Computed values

| Compound | Space group | System | Functional | Bulk modulus B [GPa] | experiment |
|---|---|---|---|---|---|
| Rh | - | - | GGA-PBEsol | 297 | bulk modulus 270.4 GPa (300 K) |
| MgO | Fm-3m | - | PBE+D3 | 157 | bulk modulus 163 GPa (periclase, adiabatic) |
| Hf2Co | Fm-3m, cubic | - | GGA-PBE | 125 | - |
| AlCuNi | F-43m, cubic | - | GGA-PBE | 113 | - |
| Bi2Na | Fd-3m, cubic | - | PET-OMAD-S (machine-learned potential) | 34 | - |
| InGa3Sb4 | P3m1 | - | GGA-PBEsol | 48 | - |
| rock-salt InN | Fm-3m | - | SevenNet-l3i5 (machine-learned potential) | 154 | bulk modulus 170 GPa |
| AgCu2N | P4/mmm | - | PET-OMat-S (machine-learned potential) | 96 | - |
| In | Im-3m | - | GGA-PBE | 33 | In (I4/mmm): bulk modulus 41.1 GPa (300 K) |
| In3GaTe4 | P3m1 | - | PET-OMat-S+D3(BJ) (machine-learned potential) | 25 | - |
| InTh2H4 | I4/mcm, tetragonal | same cell size and shape as Th2AlH4 | r²SCAN | 118 | - |
| B3As2Sb | Imm2 | on the lattice of B3P2Sb | revPBE+D3(BJ) | 203 | - |
| AlIn2P2As | P3m1, trigonal | - | MACE-MPA-0 (machine-learned potential) | 68 | - |
| VNi2Si | Pmm2, orthorhombic | - | GGA-PBE | 198 | - |
| MoNbN2 | P-6m2, hexagonal | - | MACE-MPA-0 (machine-learned potential) | 424 | - |
| VAlGe2 | R3m, rhombohedral | - | PET-MAD-S 1.6 (machine-learned potential) | 65 | - |
| BaPI | Cc | - | PW91 | 28 | - |
| NbAs2 | I4/mmm | - | GGA-PBEsol | 154 | - |
| Na2Li2SSe | R3m | - | DFT-LDA | 36 | - |
| CoSrCO2 | P4/mmm, tetragonal | - | CHGNet 0.3.0 (machine-learned potential) | 147 | - |
| In2GaBSb4 | Pm, monoclinic | - | PET-OMat-S (machine-learned potential) | 45 | - |
| Sc3GaN4 | P-43m, cubic | - | GGA-PBE | 143 | - |
| Au2In6Bi | P-3m1 | - | SevenNet-0 (machine-learned potential) | 38 | - |
| ZrHfCN | P2_1/m, monoclinic | - | MACE-MPA-0 (machine-learned potential) | 263 | - |
| HfSiZr2O8 | I-42m, tetragonal | - | MACE-MPA-0 (machine-learned potential) | 215 | - |
| GaAs | - | - | vdW-DF-cx | 68 | bulk modulus 75 GPa (cubic) |
| Zn2SeTe | R3m, rhombohedral | - | PET-OMat-S (machine-learned potential) | 48 | - |
| B2 CdAg | - | - | PET-OMat-S (machine-learned potential) | 71 | - |
| In4Ni3Pt | R3, rhombohedral | - | MACE-MPA-0 (machine-learned potential) | 105 | - |
| Zr4AlN3 | P63/mmc | - | MACE-MPA-0 (machine-learned potential) | 174 | - |
| NbNBr | Cmmm, orthorhombic | - | PET-OMat-S (machine-learned potential) | 116 | - |
| cubic perovskite KNiF3 | Pm-3m | - | SevenNet-0 (machine-learned potential) | 70 | bulk modulus 85.1 GPa (adiabatic) |